DFT results

hexagonal LaThIr6B4 (lanthanum thorium iridium boride) (P6/mmm, #191) / optB88-vdW / theoretical VBM–CBM gap: 0.00 eV
orthorhombic TaMo2 intermetallic (Cmcm, #63), (001) surface plane, 11.2 Å thick film / DFT-PBEsol / theoretical VBM–CBM gap: 0.00 eV
Pb2SSe (R-3m), (11-20) surface, 8.5 Å film / HSE06@PBE / theoretical VBM–CBM gap: 1.73 eV; vs lab value: bulk PbS0.5Se0.5 (alloy, Fm-3m): band gap = 0.33 eV (300 K)
Ga3PAsSb (P3m1), (11-20) surface, 6.1 Å film / DFT-PBEsol / theoretical VBM–CBM gap: 0.16 eV
hexagonal PbS (lead sulfide) (P6_3mc, #186), (10-10) surface plane, 10.7 Å thick film / DFT-HSE06 / theoretical VBM–CBM gap: 1.36 eV; vs lab value: bulk PbS (cubic, Fm-3m): band gap = 0.41 eV (298 K)
NiAs-type CrSe, (10-10) surface plane, 6.5 Å thick film / DFT-PBE (remark: not the ground state) / theoretical VBM–CBM gap: 0.00 eV
In3GaSe4 (Cm), sheet, 2 layers / HSE06@PBE / theoretical VBM–CBM gap: 1.63 eV
Bi2Te2Se (R-3m), sheet, 3 layers / PBE+D3(BJ) / theoretical VBM–CBM gap: 0.37 eV; vs lab value: Bi2Te2Se (R-3m): band gap = 0.3 eV (n-type)
rhombohedral Ag2BrI (R3m, #160) / HSE06@PBE / theoretical VBM–CBM gap: 2.11 eV
trigonal HgCdSSe (P3m1, #156), (11-20) surface plane, 8.5 Å thick film / DFT-PBEsol / theoretical VBM–CBM gap: 1.22 eV
monoclinic Mg3Zn2O5 (magnesium zinc oxide) (C2/m, #12) / PBE+D3(BJ) / theoretical VBM–CBM gap: 2.49 eV
rhombohedral TaMo2N3 (tantalum molybdenum nitride) (R32, #155) / RPBE / theoretical VBM–CBM gap: 0.00 eV
ScPt3 intermetallic, (111)-oriented film, ~9 Å thick / DFT (LDA) / theoretical VBM–CBM gap: 0.00 eV
rhombohedral GeSb2Te4 (R3m, #160) / r2SCAN+rVV10 / theoretical VBM–CBM gap: 0.26 eV
monoclinic WMoTe4 (tungsten molybdenum telluride) (C2/m, #12), nanosheet, layer count 1 / PBE0@PBE / theoretical VBM–CBM gap: 2.26 eV
YNbO4 (P21), (001) surface, 10.6 Å film / DFT-PBEsol (remark: doubtful) / theoretical VBM–CBM gap: 2.41 eV; vs lab value: bulk YNbO4 (C2/c): band gap = 4.4 eV (transmittance)